ordered NiGe0.5Si0.5 in #25 (under uniaxial strain of +2.4% in the [001] direction) was studied in DFT-PBEsol, where its volume per atom equals 12.2 A^3/atom.
Within DFT-PBEsol, CoNi3Ge2Si2 in Pm is found to have a shortest Co–neighbor distance in the first coordination shell of 2.242 Å and a longest Co bond length in the first coordination shell of 2.729 Å.
Within SCAN, Ru2Co2NiSi10 in R3m is found to have a D(E) averaged from about 0.4 eV below to about 0.4 eV above EF of 0.315 states/eV per atom.
Within DFT-PBE, a sheet of CdCoBr4 (-1% biaxial strain in its plane) (remark: doubtful) is found to have an elastic strain energy of 1.200 meV/atom.
Within rev-vdW-DF2, 1T-palladium disulfide is found to have a volume per atom of 17.1 A^3/atom. In experiments on PdS2 (Pbca), the volume is 18.99 Å³/atom (diffraction).
Within RPBE, CdZnSeTe in #160 (under uniaxial strain of +1.5% in the [1-100] direction) is found to have a calculated minimum direct band gap of 0.862 eV.
Within DFT (LDA), ordered CdS0.5Se0.5 in #156 (fixed Hg2SSe cell) is found to have a softest optical mode frequency at q = 0 (negative if unstable) of 38.63 cm-1.
Within revPBE, HfNb3N4 in #25 is found to have a D(E) averaged from about 0.4 eV below to about 0.4 eV above EF of 0.319 states/eV per atom.
InGa3Te4 in P3m1 (on the lattice of InGa3Se4) was studied in PBE+D3(BJ), where its average nearest-neighbor distance equals 2.534 Å and its avg. NN distance at the Te site (3 neighbors) equals 2.627 Å.
Within DFT-PBE, an atomically thin sheet of molybdenum diselenide (fixed MoS2 cell) is found to have an E_vac − E_CBM of 3.78 eV.
Within MS2, Sn4C9Si3 in P3m1 is found to have a D(E) averaged from about 0.4 eV below to about 0.4 eV above EF of 0.164 states/eV per atom.
La2MoN2O2 in P-6m2 (at 5 GPa) was studied in DFT-PBE (remark: doubtful), where its spin polarisation in the vicinity of the Fermi level equals -30.29 %.
Within DFT-PBE, matlockite-type BaFCl (remark: without LO-TO splitting) is found to have an ω_max(Γ) of 269 cm-1.
manganese(II) bromide in #12 ((001)-plane biaxial strain: +1.6%) was studied in r2SCAN+rVV10, where its a-axis length equals 6.746 Å, its cell parameter along the b axis equals 3.894 Å, its c lattice constant equals 6.587 Å, its volumetric mass density equals 4.388 g/cc, its average nearest-neighbor distance equals 2.693 Å and its shortest Br–neighbor distance in the first coordination shell equals 2.693 Å. Experiment gives unstrained MnBr2 (hexagonal, P-3m1) a density of 4.38 g/cm³.
MgZr2O5 in #63 was studied in SevenNet-0 (machine-learned potential), where its softest optical mode frequency at q = 0 (negative if unstable) equals 79.29 cm-1.
WMo2VTe8 in Pm (+1.2% biaxial strain in the (001) plane) was studied in r2SCAN+rVV10, where its volume per atom equals 25.6 A^3/atom.
PdPtGeSi in #6 (at 5 GPa) was studied in PET-OMat-S (machine-learned potential), where its volume per atom equals 15.5 A^3/atom.
Sc2YAlN4 in #12 was studied in DFT (LDA), where its volume per atom equals 11.1 A^3/atom.
Within DFT (LDA), CrWCuGa in P4mm (at 12 GPa) is found to have a net magnetization of 0.00 μ_B/atom.
PbGeSi4N8 in R3m was studied in PET-MAD-S 1.6 (machine-learned potential), where its GH equals 184.7 GPa, its E_VRH equals 439.1 GPa, its C11 equals 519.5 GPa, its C12 equals 126.2 GPa, its C13 equals 80.43 GPa and its C33 equals 505.4 GPa.
Within vdW-DF-cx, ordered InAs0.5Sb0.5 in #115 (remark: doubtful) is found to have a C44 of 26.80 GPa, a Voigt-Reuss-Hill Poisson ratio ν_VRH of 0.309, an estimated Vickers hardness (empirical correlation) of 3.085 GPa, a longitudinal wave speed cL in a polycrystal of 3.666 km/s, a transverse elastic wave velocity in the polycrystal of 1.925 km/s and an elastic-constant Debye temperature TD of 201.7 K.
LiCo2GaO4 in C2/m (+2% biaxial strain in the (001) plane) was studied in WC (remark: doubtful), where its D(E) averaged from about 0.2 eV below to about 0.2 eV above EF equals 0.073 states/eV per atom.
MnCoNi in #156 was studied in PET-OMat-S (machine-learned potential), where its GH equals 104.2 GPa, its E_VRH equals 232.1 GPa, its C11 equals 283.1 GPa, its C12 equals 48.49 GPa, its C13 equals -12.07 GPa and its C33 equals 289.2 GPa.
SnGe2Se3 in P3m1 was studied in DFT-HSE06, where its calculated energy gap equals 0.38 eV.